compound  space group  theory  result  experiment
YPt₂Al₂  P4/nmm  GGA-PBE  enthalpy of formation -1.1 eV per atom  -
ZrRu₂Be  Fm3̄m  r²SCAN  crystallographic density Dx 8.83 g/cm3; decomposition energy ΔEd (compound minus competing phases) 254 meV per atom; DOS at EF 0.95 per eV per atom  -
Li2AgO2  C2/m  HSE  enthalpy of formation -1.1 eV per atom  -
CsBi(SO₄)₂  P3̄  HSE  calculated smallest direct gap 6.09 eV  -
Zr₅Sn₃C  P6₃/mcm  r²SCAN  V/N 20 Å³ per atom  volume = 19.82 Å³/atom (diffraction)
Fe2SbAs  Pmmn  r²SCAN  net magnetic moment μ 0.0 μ_B/atom  -
TaOs₆Ir₃  P2₁/m  r²SCAN  enthalpy of formation -0.2 eV per atom  -
K₂Cd₂O₃  P2₁/c  HSE  calculated band gap 1.9 eV  -
CsHSe  R3m  r2SCAN+rVV10  V/N 32 Å³ per atom  -
MgMnFeF₆  P4₂nm  r2SCAN+U  net magnetic moment μ 0.0 μ_B/atom  -
Na₅Zr₂S₃  P6̄m2  r²SCAN  crystallographic density Dx 2.56 g/cm3; decomposition energy ΔEd (compound minus competing phases) 108 meV per atom; cohesive energy of the solid 3.60 eV per atom; DOS at EF 0.47 per eV per atom  -
Hf6Ti7B16  Immm  r²SCAN  net magnetic moment μ 0.0 μ_B/atom  -